Calculated properties

Compound	Space group	System	Method	Remark	Result	measured
ScCdInO4	R3m	at 10 GPa	PBEsol	without LO-TO splitting	highest Γ-point phonon frequency 638 1/cm	-
Nb$_5$VN$_3$ (niobium vanadium nitride)	Cm, no. 8	+0.75% isotropic strain within the (001) plane	PBE	-	cell parameter a 5.276 angstrom; b-axis length 9.187 angstrom; c 4.897 angstrom; ρ 7.803 g/cc; average nearest-neighbor distance 2.111 angstrom; d$_{min}$(Nb–first shell) 2.135 angstrom	-
Hf3SnO8	Amm2	-	LDA	-	average volume per atom 10.7 Å3/atom	-
CrReS6	P4/m	on the lattice of MoReS6	r2SCAN+rVV10	doubtful	density of states within about 0.2 eV of the Fermi energy 0.454 states/eV per atom	-
ZnHg$_3$SeTe$_3$	P4/mmm, no. 123	-	MACE-MPA-0 (machine-learned potential)	-	modulus of rigidity (Hill average) 16.09 GPa; Young's modulus E in the Hill approximation 43.36 GPa; elastic tensor component C$_{11}$ 76.20 GPa; elastic tensor component C$_{12}$ 36.69 GPa; elastic tensor component C$_{13}$ 33.82 GPa; elastic tensor component C$_{33}$ 67.82 GPa	-
Ca$_2$FeO$_3$Cl	-	2D form, -2% equibiaxial in-plane strain	r²SCAN	-	density of states within about 0.2 eV of the Fermi energy 0.182 states/eV per atom; spin polarisation in the vicinity of the Fermi level -63.42 %; largest on-site spin moment 3.849 μB	-
HfZrNb$_2$N$_4$ (hafnium zirconium niobium nitride)	P2/m, no. 10	-1.6% isotropic strain within the (001) plane	PBE	-	density of states within about 0.2 eV of the Fermi energy 0.341 states/eV per atom	-
In$_3$GaTe$_2$Se$_2$	C2, no. 5	-	r²SCAN	-	cell parameter a 10.84 angstrom; b-axis length 8.559 angstrom; c 6.731 angstrom; ρ 5.607 g/cc; average nearest-neighbor distance 2.712 angstrom; angle between the a and c axes of the conventional cell 128.3 degrees	-
Co$_3$NiGeSi$_3$	Pm, no. 6	-	revPBE	-	formation enthalpy -0.37 eV atom⁻¹	-
CdHgSeTe	I$\bar{4}$m2, no. 119	-	B3LYP	doubtful: the run may have ended in a false, metastable or unconverged electronic or spin state	theoretical electronic band gap 0.38 eV	-
intermetallic PtAu$_2$CdZn$_4$	R$\bar{3}$m, no. 166	-	PET-OMat-S (machine-learned potential)	-	formation enthalpy -0.23 eV atom⁻¹	-
L12 Pd3Au	Pm-3m	+2% biaxial strain in the (110) plane	PBEsol	doubtful	average v$_F$ 2.557 10⁵ m/s	-
Sc$_2$AlN$_3$ (scandium aluminum nitride)	I4/mmm, no. 139	under biaxial strain of +2.4% in the (110) plane, other dimensions fixed	PBE	-	energy difference ΔE with respect to the unstrained lattice 16.91 meV per atom; average in-plane stress (σ$_{xx}$ + σ$_{yy}$)/2 (tensile > 0) 10.13 GPa	-
TiTaSi$_2$ (titanium tantalum silicide)	P$\bar{6}$m2, no. 187	sheared by +1.12% between the [11$\bar{2}$0] and [0001] axes	r²SCAN	-	density of states within about 0.2 eV of the Fermi energy 0.395 states/eV per atom; average v$_F$ 7.021 10⁵ m/s; energy difference ΔE with respect to the unstrained lattice 0.733 meV per atom; shear stress σ$_s$ 1.363 GPa	-
La$_2$CoO$_4$ (lanthanum cobalt oxide)	I4/mmm, no. 139	-1% isotropic strain within the (001) plane	SevenNet-l3i5 (machine-learned potential)	-	energy difference ΔE with respect to the unstrained lattice 1.431 meV per atom; average in-plane stress (σ$_{xx}$ + σ$_{yy}$)/2 (tensile > 0) -1.656 GPa	-
rutile SnO$_2$	-	-	GW (G0W0@PBE)	-	theoretical minimum direct energy gap 1.875 eV	band gap = 3.59 eV (rutile, direct forbidden)
HfV$_3$O$_8$ (hafnium vanadium oxide)	Immm, no. 71	P = 3 GPa	PBE	-	magnetic moment per atom 0.25 μ_B/atom	-
GeSiC$_2$	P3m1, no. 156	+3.6% isotropic strain within the (11$\bar{2}$0) plane	PBEsol	-	average volume per atom 11.8 Å3/atom	-
MnFeP$_2$ (manganese iron phosphide)	Cm, no. 8	-	PBEsol	-	formation enthalpy -0.75 eV atom⁻¹	-
La$_2$ScAlO$_6$ (lanthanum scandium aluminum oxide)	P4/mmm, no. 123	P = 1.5 GPa	optB86b-vdW	-	direction-averaged hole mass m$_h$ (harmonic mean) 0.756 m0	-
Mo3TiN4	R-3m	-	PBE	-	theoretical electronic band gap 0.00 eV	-
tetragonal ScCsRb$_2$F$_6$	I4/m	(110)-plane biaxial strain: +2.4%	PET-MAD-S 1.6+D3(BJ) (machine-learned potential)	-	average volume per atom 20.5 Å3/atom	-
PtS$_2$ (platinum sulfide)	-	2D form	r²SCAN	-	CBM depth below vacuum 4.61 eV	-
ordered Ba$_{0.5}$Sr$_{0.5}$HfO$_{3}$	Amm2, #38	-	PBEsol	-	formation enthalpy -3.35 eV atom⁻¹	-
Co$_2$VAsO$_7$	Cm, no. 8	-	r²SCAN	-	magnetic moment per atom 0.00 μ_B/atom	-
Mg4ZrN4	P-43m	+1% biaxial strain in the (001) plane	TPSS	-	direction-averaged hole mass m$_h$ (harmonic mean) 1.232 m0	-
SrCaSn$_2$O$_6$ (strontium calcium tin oxide)	P4/mmm, no. 123	-	LDA+U	-	theoretical minimum direct energy gap 1.954 eV	-
NiFe	Pm-3m	at 7.5 GPa	PET-OMat-S (machine-learned potential)	-	average volume per atom 10.5 Å3/atom	NiFe (P4/mmm) at ambient pressure: volume = 11.49 Å³/atom (diffraction)
ReFeAs (rhenium iron arsenide)	P$\bar{6}$2m, no. 189	P = 2.5 GPa	PBE	-	average volume per atom 13.1 Å3/atom	-
intermetallic Al$_2$Ti	Immm, no. 71	keeping the Al$_2$Cu lattice	PBE	-	density of states within about 0.2 eV of the Fermi energy 1.224 states/eV per atom; average v$_F$ 2.678 10⁵ m/s; free-carrier plasma energy averaged over all directions 4.877 eV; orientation-averaged ρλ product 7.720 10⁻¹⁶ Ω m²	-
HfPt$_3$SSe$_7$	Pm, no. 6	-	PBE+D3(BJ)	-	formation enthalpy -0.57 eV atom⁻¹	-
ZnSnN$_2$ (zinc tin nitride)	R3m, no. 160	P = 10 GPa	PBEsol+D3(BJ)	-	theoretical electronic band gap 0.00 eV	-